First-principles data

[DFT (r2SCAN)] NaNiGe (space group P213, No. 198): volume = 20.2 Å3/atom
[DFT (PBE)] ZrFeSb (space group Pnma, No. 62): volume = 18.3 Å3/atom
[r2SCAN+rVV10] radium dibromide (space group Pnma, No. 62): volume = 35.9 Å3/atom
[r2SCAN+rVV10] NaSn2I5 (space group I4/mcm): volume = 36.3 Å3/atom
[DFT (PBE)] CsSnCl3 (space group R-3c): volume = 43.5 Å3/atom [lab value: CsSnCl3 (Pm-3m): volume 33.35 Å³/atom (diffraction)]
[DFT (r2SCAN)] LiOsF6 (space group R-3): volume = 12.5 Å3/atom
[DFT (r2SCAN)] Sr2MnO2Cl2 (space group I4/mmm): volume = 18.5 Å3/atom
[r2SCANh] Pb2ZnWO6 (space group R3): volume = 13.0 Å3/atom
[r2SCAN+rVV10] Y4Th3Te12 (space group Cm): volume = 37.0 Å3/atom
[DFT (r2SCAN)] PtMoO4 (space group C2/c, No. 15): volume = 13.8 Å3/atom
[DFT (PBE)] H3BOF4 (space group R3): volume = 13.7 Å3/atom [lab value: H3BOF4 (P-1): volume 9.84 Å³/atom (diffraction)]
[DFT (r2SCAN)] YbPdAs (space group P63/mmc, No. 194): volume = 20.3 Å3/atom
[r2SCAN+U] NiScO2 (space group R-3m, No. 166): volume = 12.8 Å3/atom
[DFT (r2SCAN)] SrRhPdHg (space group R3m, No. 160): volume = 20.7 Å3/atom
[DFT (r2SCAN)] U11N9 (space group C2/m): volume = 15.5 Å3/atom
[DFT (r2SCAN)] La2SbI2 (space group P-3m1): volume = 41.0 Å3/atom
[DFT (PBE)] cubic CsFe2F6: volume = 16.7 Å3/atom [lab value: CsFe2F6 (Pnma): volume 15.69 Å³/atom (298 K, diffraction)]
[DFT (PBE)] Cs2CaYbF6 (space group Fm-3m, No. 225): volume = 19.8 Å3/atom
[r2SCAN+rVV10] chalcopyrite cadmium tin diarsenide: volume = 28.0 Å3/atom
[DFT (r2SCAN)] potassium tetrafluoroaurate(III) (space group Cc, No. 9): volume = 20.6 Å3/atom [lab value: KAuF4 (I4/mcm): volume 17.01 Å³/atom (diffraction)]
[DFT (r2SCAN)] NiMn2Cr2Se6 (space group P-31c): volume = 19.6 Å3/atom
[r2SCAN+U] Ni9O8F2 (space group C2/m): volume = 9.7 Å3/atom
[DFT (r2SCAN)] Ta3O7F (space group Cmm2, No. 35): volume = 12.1 Å3/atom
[r2SCAN+rVV10] CdSnSb2 (space group Pmc21, No. 26): volume = 34.4 Å3/atom